According to r2SCAN meta-GGA, La4O in Pm-3m (-1.6% biaxial strain in the (110) plane) has a volume of 27.5 Å³ per atom.
At the HSE06 hybrid DFT level, Mg1 Pt1 Sc1 in I4mm shows a density of states within about 0.2 eV of the Fermi level of 0.217 states/eV per atom, a mean Fermi velocity of 7.620 10⁵ m/s, a shear modulus (Hill average) of 43.07 GPa, a Young's modulus (Hill average) of 110.8 GPa, an elastic constant C11 of 138.5 GPa and an elastic constant C12 of 91.39 GPa.
At the GGA-PBEsol level, Ir1 Na1 S2 in P$\bar{3}$m1 shows an elastic Debye temperature of 316.1 K.
At the LAK level, Al2 In2 P1 Sb3 in R3m (remark: doubtful: it includes the strain energy of another functional's geometry) shows an energy of formation of -0.26 eV per atom.
At the RS-DDH level, Hg2 Mg1 Te4 Zn1 in P3m1 shows a computed smallest direct gap of 0.750 eV.
At the M11 level, C2 Si1 Zr1 in P6$_{3}$mc (-1.5% biaxial strain in the (0001) plane) shows a computed smallest direct gap of 5.863 eV.
According to mBJ, CdP2 in Pna21 has a computed band gap of 2.05 eV. Measurements on CdP2 (phase not stated) find a band gap of 1.93 eV (approximate).
At the HSE06 hybrid DFT level, Ag2 Ge1 Hg1 S2 Te2 in C2 shows a mean electron mass of 0.09 electron masses.
According to HSE12s+SOC, Ag1 Au1 Zr2 in Pmm2 has a computed band gap of 0.00 eV.
At the TPSS level, Ir2 Ni1 Pt1 in I$\bar{4}$m2 (-0.75% biaxial strain in the (001) plane) shows a density of states within about 0.2 eV of the Fermi level of 1.156 states/eV per atom and a mean Fermi velocity of 3.431 10⁵ m/s.
According to HSE06+BSE, Ba3 Hf1 O9 Sn1 Ti1 in P3m1 has a binding energy of the lowest direct exciton of 1.011 eV, an energy of the lowest bright exciton of 3.990 eV and a refractive index at 589 nm with excitons of 2.181.
At the GGA-PBEsol level, Al1 As1 Ga2 Sb2 in P3m1 shows an energy of formation of -0.15 eV per atom.
According to r2SCAN meta-GGA, As1 Cu1 In2 Se2 in I$\bar{4}$m2 (-1.5% biaxial strain in the (001) plane) has a lowest optical phonon at the zone centre (negative if imaginary) of 44.56 cm⁻¹.
According to rSCAN, As1 Cl1 Mg2 in P4/mmm has an energy of formation of -1.11 eV per atom.
According to DFT-LDA, Li2 Nb1 O4 Ta1 in P$\bar{6}$m2 (1 + 1 superlattice) has a volume of 9.2 Å³ per atom.
According to HSE06 hybrid DFT, Al1 N7 Sc6 in I4/mmm has a volume of 10.9 Å³ per atom.
At the DFT-LDA level, Pd1 V1 in P4/nmm shows a volume of 13.5 Å³ per atom.
At the PET-OMat-S (machine-learned potential) level, Mg1 O4 S1 in I$\bar{4}$ (-1% uniaxial strain along [001]) shows a volume of 17.8 Å³ per atom. In experiments on unstrained Mg1 O4 S1 (Pnma), the volume is 11.39 Å³/atom (300 K, diffraction).
At the PET-MAD-S 1.6 (machine-learned potential) level, Cs2 F6 Rb1 Rh1 in R$\bar{3}$ (remark: doubtful) shows an elastic constant C44 of 26.67 GPa, a highest zone-centre vibration of the computed cell of 528.4 cm⁻¹, an energy of mixing from Cs3RhF6 and Rb3RhF6 in the R-3 structure of -34.59 meV/atom, a Poisson's ratio (Hill average) of 0.318, a longitudinal speed of sound in a polycrystal of 3.578 km/s and a transverse speed of sound in a polycrystal of 1.848 km/s.
According to GGA-PBEsol, C2 Nb3 P2 Ta1 in P3m1 has an elastic constant C33 of 422.2 GPa, an elastic constant C44 of 210.5 GPa, a Poisson's ratio (Hill average) of 0.241, a longitudinal speed of sound in a polycrystal of 7.271 km/s, a transverse speed of sound in a polycrystal of 4.245 km/s and an elastic Debye temperature of 591.6 K.
According to PET-OMAD-S+D3(BJ) (machine-learned potential), Al3BN2P2 in P-4m2 (remark: without LO-TO splitting) has a top optical phonon of 733 cm⁻¹.
According to DFT-LDA, B7 Bi3 P2 Sb2 in R3m (at 5 GPa) (remark: doubtful: the gap is so narrow that the bands may be crossed or inverted) has a computed band gap of 0.10 eV.
According to WC, Ag2 Al1 Cu1 in Imm2 has a computed band gap of 0.00 eV.
According to LDA (VWN), Hf6 In1 Mo3 Tl2 in Cmmm has a density of states within about 0.4 eV of the Fermi level of 0.594 states/eV per atom.
At the MEAM (force field) level, D022 VNi$_{3}$ (+1.6% uniaxial strain along [001]) shows an energy relative to the unstrained cell of 2.600 meV/atom and a uniaxial stress, positive in tension of 4.556 GPa.
According to AM05, Al1 C1 Ti2 in R$\bar{3}$m has a density of states within about 0.2 eV of the Fermi level of 0.373 states/eV per atom and a mean Fermi velocity of 3.927 10⁵ m/s.
At the DFT-LDA level, Cd1 Sc4 Sn4 Zn3 in Imm2 shows a density of states within about 0.4 eV of the Fermi level of 0.454 states/eV per atom.
At the revTPSS level, ordered Mo$_{0.75}$W$_{0.25}$N in P$\bar{6}$m2 (-0.8% uniaxial strain along [11-20]) shows a density of states within about 0.2 eV of the Fermi level of 0.505 states/eV per atom.
According to rVV10, B2 F8 Ta1 in C2/m (remark: without LO-TO splitting) has a top optical phonon of 1213 cm⁻¹.
According to AM05, Sr2CuInO3S in P4/nmm has a volume of 16.1 Å³ per atom.
At the HSE06 hybrid DFT level, In1 O2 V1 in R$\bar{3}$m (remark: doubtful: the cells may be in different spin or electronic states, so their differences needn't come from the stated change) shows a density of states within about 0.2 eV of the Fermi level of 0.034 states/eV per atom.
According to DFT-LDA, Cu1 Ga1 Hg2 S4 in I$\bar{4}$ has a volume of 21.0 Å³ per atom.